Calculated properties

antifluorite Mg2Ge [Fm-3m], at 3 GPa by PBEsol (remark: without LO-TO splitting) → highest zone-center phonon frequency 271 cm⁻¹
TaNbMo2 [P4/mmm] by PBEsol → elastic Debye temperature 362.8 K
spinel MgAl2Se4 by PBEsol (remark: without LO-TO splitting) → highest zone-center phonon frequency 368 cm⁻¹
Ti2AlC MAX phase [P6_3/mmc] by SevenNet-l3i5 (machine-learned potential) → volume 14 Å³ per atom
Heusler ZrNi2Sn by PBEsol → density 8.995 g/cm³, mean distance to the nearest neighbour 2.697 Å, lattice constant a 6.229 Å, mean distance from the Sn site to its 8 nearest neighbours 2.697 Å [measured: density 8.82 g/cm³ (MnCu2Al type (Heusler), X-ray density, X-ray powder diffraction), a = 6.27 Å (MnCu2Al type (Heusler), X-ray powder diffraction)]
trigonal RuMoCSi [P3m1] by PBEsol → elastic Debye temperature 448.1 K
alpha-Ti [P6_3/mmc], under 12 GPa pressure by r2SCAN → theoretical band gap 0.0 eV [measured: Ti (P63/mmc) at ambient pressure: band gap 0 eV (a metal, no gap)]
hcp Mg, under 6 GPa pressure by PBE → volume 20 Å³ per atom [measured: Mg (P63/mmc) at ambient pressure: volume 23.24 Å³/atom (diffraction)]